{"compound": "Ni2RuCuAl2", "space_group": "No. 115", "system": "under 5 GPa", "method": "PBE", "density of states within about 0.2 eV of the Fermi level [states/eV per atom]": 0.869}
{"compound": "Al6N5Sb", "space_group": "No. 156", "method": "PET-MAD-S 1.6 (machine-learned potential)", "volume [Å³/atom]": 13.0}
{"compound": "Ge4S3Se", "space_group": "C2/m", "method": "PBE", "volume [Å³/atom]": 20.7}
{"compound": "ordered Si0.5Sn0.25Ge0.25", "space_group": "No. 157", "method": "SevenNet-0 (machine-learned potential)", "volume [Å³/atom]": 24.7}
{"compound": "iron monoboride (FeB)", "space_group": "No. 62", "system": "-2% equibiaxial strain in (010)", "observed": "unstrained FeB (Pnma): saturation moment per atom 0.549 μB (powder, magnetometry)", "method": "PBEsol", "net magnetic moment [μB/atom]": 0.53}
{"compound": "molybdenum disulfide (MoS2)", "system": "freestanding sheet, -1.2% in-plane biaxial strain", "method": "WC", "ionization energy [eV]": 5.91}
{"compound": "Hf4ZrS10", "system": "sheet, +3% uniaxial strain in its plane, at right angles to a shortest lattice vector", "method": "LDA", "energy relative to the unstrained cell [meV/atom]": 7.899, "uniaxial stress, positive in tension [N/m]": 2.352}
{"compound": "Co4GeSi3", "space_group": "R3", "method": "PBE", "lattice constant a [Å]": 6.336, "lattice constant c [Å]": 7.818, "density [g/cm³]": 7.197, "mean distance to the nearest neighbour [Å]": 2.338, "shortest distance from Si to its first shell of neighbours [Å]": 2.326, "longest distance from Si to its first shell of neighbours [Å]": 2.805}
{"compound": "Cu2AsBr", "space_group": "No. 156", "method": "PET-OMat-S (machine-learned potential)", "lowest optical phonon at the zone centre (negative if imaginary) [cm⁻¹]": 42.06}
{"compound": "CuMnTiO4", "space_group": "Imma", "method": "PBE+U", "net magnetic moment [μB/atom]": 0.00}
{"compound": "ordered In0.75Ga0.25N", "space_group": "No. 156", "method": "PBEsol", "volume [Å³/atom]": 14.5}
{"compound": "AgAuCu3Al5", "space_group": "No. 8", "system": "-2% equibiaxial strain in (100)", "method": "PBE", "longest distance from Al to its first shell of neighbours [Å]": 3.181, "strain normal to the (100) plane [%]": 1.528}
{"compound": "Ta2NbMoC4", "space_group": "No. 8", "method": "PBE", "lattice constant a [Å]": 10.40, "lattice constant b [Å]": 3.143, "lattice constant c [Å]": 5.489, "density [g/cm³]": 11.26, "mean distance to the nearest neighbour [Å]": 2.199, "β of the conventional cell [°]": 100.1}
{"compound": "ordered Sn0.4Ge0.2Si0.4", "space_group": "No. 160", "system": "+1% equibiaxial strain in (0001)", "method": "PET-MAD-S 1.6 (machine-learned potential)", "volume [Å³/atom]": 26.8}
{"compound": "TiMo", "space_group": "No. 65", "method": "LDA", "lowest optical phonon at the zone centre (negative if imaginary) [cm⁻¹]": 183.6}
{"compound": "Na6Cl5I", "space_group": "No. 65", "method": "PBEsol", "formation energy [eV/atom]": -1.73}